DFT results

Crystal, Symmetry, System, Functional, Remark, Static dielectric constant κ, measured
lithium hydrogen difluoride (LiHF2), R-3m, -, PBEsol, -, 7.3, -
AlGa2N3, Imm2, uniaxially strained by -1% along [010], PBEsol, -, 9.7, -
SnGe2SiO8, Pmmm, -1.5% biaxial strain in the (001) plane, PBE, -, 15.9, -
AlN, F-43m, -, PBE+D4, -, 8.4, "AlN (F-43m): static permittivity = 8.07 (film, from the ellipsometric dielectric function)"
sodium indate (NaInO2), R-3m, "(0001) biaxial strain, ε = +1.6%", PBE, -, 11.9, -
BrCs3I2, P4/mmm, -, PBEsol, -, 8.1, -
HInO2, Pmn2_1, "(001) biaxial strain, ε = -2.4%", PBE, -, 11.7, -
AlGa3P4, P3m1, uniaxially strained by +2% along [0001], PBEsol, -, 12.1, -
hafnium monocarbide (HfC), P6_3mc, "under biaxial strain of -1.5% in the (0001) plane, other dimensions fixed", PBE, doubtful, 20.7, -
BaCd2P2, P-3m1, "(11-20) biaxial strain, ε = +1%", PBE, doubtful, 25.3, -
4H-silicon carbide, -, uniaxially strained by +0.8% along [1-100], PBEsol, -, 10.7, "unstrained SiC (4H, P63mc): static permittivity = 9.76"
barium aluminum tantalate (Ba2AlTaO6), P4/mmm, "(001) biaxial strain, ε = +1%", PBEsol, doubtful, 48.0, -
rock-salt BaO, Fm-3m, -, PBE, doubtful, 114.5, static permittivity = 34 (rocksalt)
rocksalt magnesium sulphide, Fm-3m, under +5.4% shear between [001] and [110], r2SCAN, -, 14.6, "unstrained MgS (rock salt, Fm-3m): static permittivity = 11"
GeO8SiSn2, Cmmm, uniaxially strained by +1.2% along [001], PBEsol, -, 13.7, -
B2 rubidium iodide, -, -, LDA, -, 7.1, "RbI (NaCl type, Fm-3m): static permittivity = 4.81"
sodium peroxide (NaO), P-62m, -, PBE, -, 6.1, -
calcite-type gallium borate, -, -, PBE, -, 11.1, -
ClTeY, P6_3mc, fixed BiTeCl cell, PBE+D3(BJ), -, 12.8, -
disilicon dinitride oxide (Si2N2O), Cmc2_1, "(100) biaxial strain, ε = +3%", PBEsol, -, 6.4, "Si2N2O (Cmc21): static permittivity = 6.1 (ceramic, sintered with lithium oxide additive)"
CaH2O2, P-3m1, -, PBE+D3(BJ), -, 9.9, -
wurtzite gallium(III) nitride, P6_3mc, "(0001) biaxial strain, ε = +2%", r2SCAN, -, 10.4, unstrained GaN (P63mc): static permittivity = 8.9 (300 K)
AlAsIn2P2, Imm2, "uniaxially strained by -3% along [010], zero transverse strain", PBEsol, doubtful, 13.1, -
CdF4Sr, P4/nmm, -, PBEsol, -, 8.4, -
HfO2, Pca21, +2% uniaxial strain along [100], PBEsol, -, 22.2, "HfO2 (orthorhombic ferroelectric, Pca21): static permittivity = 30 (approximate value, polycrystalline film)"
Al2CS, R3m, "under biaxial strain of -3.6% in the (0001) plane, other dimensions fixed", PBE, -, 11.2, -
Al3As2GaP2, Pm, "(001) biaxial strain, ε = -1%", PBE, -, 11.7, -
Cu2O2Sr, I4_1/amd, "(001) biaxial strain, ε = +0.8%", PBE, -, 17.5, -
C4PbSi3, Amm2, -, PBEsol, doubtful, 12.8, -
magnesium metatitanate (MgTiO3), R-3, fixed CdTiO3 cell, r2SCAN, -, 27.7, unstrained MgTiO3 (R-3): static permittivity = 16
NBT (NaBiTi2O6), R3, uniaxially strained by +0.8% along [0001], r2SCAN, -, 75.8, "unstrained Bi0.5Na0.5TiO3 (alloy, R3c): static permittivity = 302.6 (ceramic, at 1 kHz)"
BrCl3Cs2Rb2, P4mm, -, PBE, -, 10.7, -